Calculated properties

| Crystal | Symmetry | System | measured | Method | Remark | Result |
|---|---|---|---|---|---|---|
| brucite-type H2CdO2 | - | -0.5% [0001] uniaxial strain | unstrained H2CdO2 (Cm): volume 9.85 Å³/atom (diffraction) | PBE+D3(BJ) | - | volume per atom 10.0 Å3/atom |
| H2CdSnO4 | Pm | same cell size and shape as H2CdGeO4 | - | r2SCAN meta-GGA | - | theoretical direct band gap 2.293 eV |
| Zr2Ti2Si3Ge | Pm | +2.25% shear strain between [100] and [001] | - | GGA-PBEsol | - | DOS near EF (about ±0.2 eV) 0.290 states/eV per atom; strain energy 2.470 meV/atom; σ_shear 2.146 GPa |
| ZrSnS4 | - | two-dimensional (2D) nanosheet | - | GGA-PBEsol | - | nearest-neighbor distance averaged over all atoms 2.545 Å; distance between the outermost atomic planes 2.931 Å; a-axis length 3.625 Å; b 6.371 Å; average S-site bond length (3 nearest neighbors) 2.567 Å |
| Ta | Im-3m | - | volume 18.01 Å³/atom (diffraction) | SCAN | - | volume per atom 17.5 Å3/atom |
| In2AlNAs2 | I-4m2 | - | - | GGA-PBE | doubtful | modulus of rigidity (Hill average) 32.96 GPa; aggregate Young's modulus Y (VRH) 85.60 GPa; single-crystal elastic constant C11 121.7 GPa; single-crystal elastic constant C12 39.23 GPa; single-crystal elastic constant C13 54.49 GPa; single-crystal elastic constant C33 98.36 GPa |
| CrTaSe4 | - | two-dimensional (2D) nanosheet, uniaxial strain of +1.6% parallel to the shortest primitive vector | - | optB88-vdW | - | work function φ 5.40 eV |
| Sn5Ge11 | P3m1 | at 1 GPa | - | PET-MAD-S 1.6 (machine-learned potential) | - | volume per atom 26.4 Å3/atom |